compound  space group  system  method  remark  result  expt.
chromium diselenide  -  freestanding sheet  DFT-PBE  -  electronic density of states near the Fermi level (within about 0.4 eV) 0.662 states/eV per atom; near-EF spin polarization 81.28 %; max. atomic spin moment ms 2.369 μB  -
SnPb3Ge4  Amm2  -  DFT-r2SCAN  -  electronic density of states near the Fermi level (within about 0.4 eV) 0.121 states/eV per atom; max. Γ phonon freq. (computed cell) 211.5 cm⁻¹  -
Fe6AlAsN2  #121  neutral Al antisite on the Fe site (Al_Fe) (13-fold site), 40 atoms per supercell  DFT-PBE  -  electronic density of states near the Fermi level (within about 0.4 eV) 0.817 states/eV per atom; near-EF spin polarization -0.95 %; total spin moment per cell 18.83 μB; max. atomic spin moment ms 1.742 μB  -
manganese telluride  #194  -  DFT-PBEsol  not the ground state  electronic density of states near the Fermi level (within about 0.4 eV) 1.022 states/eV per atom; near-EF spin polarization -38.60 %; max. atomic spin moment ms 3.490 μB  ordered moment = 4.62 μB (for Mn, at 2 K, by neutron diffraction, on a single crystal)
TaWMo2N4  #10  neutral Mo vacancy defect (Vac_Mo) (site 1 of 2), 32 atoms per supercell  DFT-r2SCAN  -  electronic density of states near the Fermi level (within about 0.4 eV) 0.372 states/eV per atom  -
ruthenium(III) bromide  #193  substitutional I on the Br site (I_Br), 1/18 substitution  rev-vdW-DF2  doubtful  electronic density of states near the Fermi level (within about 0.4 eV) 0.635 states/eV per atom  -
PdSeS  P21/c  neutral Pd vacancy (next to 4 S), 24-atom cell  RPBE  -  electronic density of states near the Fermi level (within about 0.4 eV) 0.278 states/eV per atom  -
Sc3S2N  #71  -  PBE+D2  -  electronic density of states near the Fermi level (within about 0.4 eV) 0.426 states/eV per atom  -
C14 ZrOs2  -  substitutional Hf on the Zr site (Hf_Zr), 1/12 substitution  DFT-PBEsol  -  electronic density of states near the Fermi level (within about 0.4 eV) 0.889 states/eV per atom  -
Ti6InAlC2  #123  -  DFT-PBEsol  doubtful: the average over energy may be far from the value at the Fermi level itself, and can even change the other way  electronic density of states near the Fermi level (within about 0.4 eV) 0.664 states/eV per atom  -
Hf3Ge2  #127  neutral Hf vacancy defect (Vac_Hf) (6-fold site), 30 atoms per supercell  DFT-r2SCAN  -  electronic density of states near the Fermi level (within about 0.4 eV) 0.605 states/eV per atom  -
Mo3ReS6Se2  Cm  neutral Mo interstitial, 24-atom cell  PBE+D3(BJ)  doubtful: the cells may differ in a second way, such as a distortion that only some of them made, so their differences needn't come from the stated change  electronic density of states near the Fermi level (within about 0.4 eV) 0.342 states/eV per atom  -
Zr2FeB2  #127  substitutional C on the B site (C_B), 25% C substitution  DFT-PBE  -  electronic density of states near the Fermi level (within about 0.4 eV) 0.492 states/eV per atom; near-EF spin polarization 32.99 %; total spin moment per cell 1.188 μB; max. atomic spin moment ms 0.840 μB  -
SrCd  #221  -  WC  -  electronic density of states near the Fermi level (within about 0.4 eV) 0.749 states/eV per atom  -
Ca2TiRuO6  P4/mmm  -  r²SCAN+rVV10  -  electronic density of states near the Fermi level (within about 0.4 eV) 0.262 states/eV per atom; near-EF spin polarization -14.88 %; max. atomic spin moment ms 0.694 μB  -
Ti3IrSi4  #6  neutral Si antisite on the Ir site (Si_Ir), 32 atoms per supercell  DFT-r2SCAN  -  electronic density of states near the Fermi level (within about 0.4 eV) 0.502 states/eV per atom  -